Benchmark for Mg6Ni16As7 (Fm-3m)

### Lattice constant a
| source | value | notes |
|---|---|---|
| GGA-PBE | 11.53 Å | calculated |
| expt. | 11.479 Å | single crystal, single-crystal X-ray diffraction |